| Compound | Space group | System | Theory | Remark | Highest-frequency Γ mode without LO–TO splitting [1/cm] | measured |
|---|---|---|---|---|---|---|
| Ga5AlAs4Sb2 | Pmm2 | on the lattice of Ga5AlP4Sb2 | r2SCAN | without LO-TO splitting | 384 | - |
| beta-MoB | Cmcm | - | r2SCAN | without LO-TO splitting | 697 | - |
| trigonal Cu2Al3 | P-3m1 | - | PBEsol | without LO-TO splitting | 355 | - |
| tetragonal CsNaOsO4 | I-4 | -1% (100) biaxial strain | r2SCAN | without LO-TO splitting | 900 | - |
| trigonal LiTlHfF6 | P312 | - | HSE06 | without LO-TO splitting | 585 | - |
| monoclinic niobium pentoxide | C2/m | - | r2SCAN | doubtful: a label or description may not fit the structure that was computed; without LO-TO splitting | 970 | highest zone-centre phonon = 995 cm⁻¹ (N, 298 K) |
| tetragonal PdAuAgIn | I-4m2 | - | r2SCAN | without LO-TO splitting | 160 | - |
| YSc2InN | P4/mmm | -0.75% uniaxial strain along [110] | r2SCAN | without LO-TO splitting | 469 | - |
| trigonal Pb2CdS2Se | P-3m1 | at a pressure of 1 GPa | r2SCAN | without LO-TO splitting | 250 | - |
| trigonal In3GaAl2N6 | P3m1 | - | PBEsol | without LO-TO splitting | 779 | - |
| AuAlTe2 | I-42d | - | PET-MAD-S 1.6 (machine-learned potential) | without LO-TO splitting | 308 | - |
| β-tin | - | +0.8% (100) biaxial strain | LDA | without LO-TO splitting | 129 | Sn (β-Sn, I41/amd): highest zone-centre phonon = 126.6 cm⁻¹ (Γ5 mode, zero-pressure value of fit to pressure data, Raman spectroscopy) |
| orthorhombic Ti3Nb2Zn | Cmmm | - | MACE-MPA-0 (machine-learned potential) | doubtful: it relaxed to a cell whose proportions differ from the given one's by over 8%; without LO-TO splitting | 204 | - |
| trigonal RbLiZnF6 | P312 | -1.5% uniaxial deformation along [0001] | PBEsol | without LO-TO splitting | 466 | - |
| hexagonal zinc telluride | P6422 | sheared by +4.5% between the [0001] and [1-100] axes | HSE06 | without LO-TO splitting | 200 | unstrained ZnTe (F-43m): highest zone-centre phonon = 176.8 cm⁻¹ (inelastic neutron scattering at room temperature) |
| Cs3AuF6 | P-1 | at 4 GPa | PBEsol | without LO-TO splitting | 600 | - |